Computed values

Co2NiAg3 in P3m1, no. 156
functional: MACE-MPA-0 (machine-learned potential)
volume per atom: 14.7 Å3/atom

D019 WCo3 in P63/mmc, -1.2% biaxial strain in the (0001) plane
functional: GGA-PBEsol
volume per atom: 11.0 Å3/atom
measured: unstrained WCo3 (P63/mmc): volume = 11.69 Å³/atom (diffraction)

C40 MoSi2, +0.8% biaxial strain in the (10-10) plane
functional: GGA-PBEsol
volume per atom: 13.4 Å3/atom
measured: unstrained MoSi2 (I4/mmm): volume = 13.42 Å³/atom (diffraction)

Ga2Al3B3N8 in P-6m2, no. 187
functional: r2SCAN+D3(BJ)
volume per atom: 13.2 Å3/atom

UCo2Ge2 in P4/mmm, no. 123
functional: LDA
volume per atom: 14.7 Å3/atom
measured: UCo2Ge2 (I4/mmm): volume = 15.81 Å³/atom (diffraction)

MoRh4 in I4/mmm, no. 139
functional: PET-MAD-S 1.6 (machine-learned potential)
volume per atom: 14.1 Å3/atom

HfZrAl2N4 in R3m, no. 160
functional: GGA-PBEsol
volume per atom: 10.1 Å3/atom

LiS in P63/mmc, +3% biaxial strain in the (0001) plane
functional: MS-PBEl
volume per atom: 17.8 Å3/atom

C10H2F4O2Se in P-1, no. 2
functional: r2SCAN+D3(BJ)
volume per atom: 11.8 Å3/atom

YLuAl2O6 in P-3m1, no. 164
functional: GGA-PBEsol
volume per atom: 11.5 Å3/atom

C10H4Bi2S2 in P2_1/c, no. 14, -1% biaxial strain in the (001) plane
functional: rVV10
volume per atom: 14.2 Å3/atom

Ag3SnF7 in R3m, no. 160
functional: GGA-PBEsol
volume per atom: 13.7 Å3/atom

ZrPo in P6_3/mmc, no. 194, +1.5% uniaxial strain along [1-100]
functional: GGA-PBEsol
volume per atom: 25.3 Å3/atom
measured: unstrained ZrPo (P63/mmc): volume = 24.30 Å³/atom (diffraction)

NaCl-type ZnTe
functional: AM05
volume per atom: 22.7 Å3/atom
measured: ZnTe (F-43m): volume = 28.08 Å³/atom (diffraction)

Ba4AlInSn2P2 in Pm, no. 6
functional: PET-OMAD-S (machine-learned potential)
volume per atom: 34.5 Å3/atom

RuMo4Ni in P3m1, at 7.5 GPa
functional: GGA-PBEsol
volume per atom: 14.0 Å3/atom

Co5Al4 in I4/mmm, no. 139, -3% biaxial strain in the (001) plane
functional: GGA-PBEsol
volume per atom: 11.5 Å3/atom

cubic SrSnO3, -1.5% biaxial strain in the (111) plane
functional: GGA-PBEsol
volume per atom: 13.1 Å3/atom
measured: unstrained SrSnO3 (Pnma): volume = 13.07 Å³/atom (diffraction)

RbTe in Pbam, +0.8% uniaxial strain along [100]
functional: MACE-MPA-0 (machine-learned potential)
volume per atom: 43.2 Å3/atom

Sc6RuSe2 in P-62m, no. 189
functional: OFR2
volume per atom: 19.7 Å3/atom

Ba2Ga3Ge in Imm2, no. 44
functional: GGA-PBEsol
volume per atom: 27.4 Å3/atom

Ag3InAl2Se6 in I-4, no. 82, at 4 GPa
functional: PET-MAD-S 1.6 (machine-learned potential)
volume per atom: 24.1 Å3/atom

CuInCl4 in C2/m, no. 12
functional: rev-vdW-DF2
volume per atom: 23.0 Å3/atom

VMnIrRh in Pmmm, no. 47, +3% biaxial strain in the (001) plane
functional: GGA-PBEsol
remark: doubtful
volume per atom: 13.3 Å3/atom

VNi in P4/mmm, no. 123, +1% uniaxial strain along [001]
functional: GGA-PBEsol
volume per atom: 11.5 Å3/atom

ScHf2Fe9 in R-3m, no. 166
functional: GGA-PBEsol
volume per atom: 13.0 Å3/atom

Zn2Sc3AlO8 in R-3m
functional: SevenNet-l3i5 (machine-learned potential)
volume per atom: 11.6 Å3/atom

TiCo3Ni5 in Imm2, no. 44
functional: EAM (force field)
volume per atom: 11.6 Å3/atom

NaCr3O6 in Cc, no. 9
functional: PBE+U
volume per atom: 13.0 Å3/atom

C6I2N4S2 in P21/c, at 6 GPa
functional: HSE06+D3
volume per atom: 14.3 Å3/atom

Sr4IrAg3 in R-3m, no. 166
functional: PET-OMat-S (machine-learned potential)
volume per atom: 28.3 Å3/atom

MoCrIr6 in P4/mmm, no. 123
functional: GGA-PBEsol
volume per atom: 13.9 Å3/atom